Computed values

C13H10N4O5 in C2 by HSE06+D3 => volume 10 Å³ per atom [experiment: volume 9.89 Å³/atom (120 K, diffraction)]
ZrNb3Pt8 in Immm by vdW-DF (remark: doubtful: it includes the strain energy of another functional's geometry) => energy of formation -0.8 eV per atom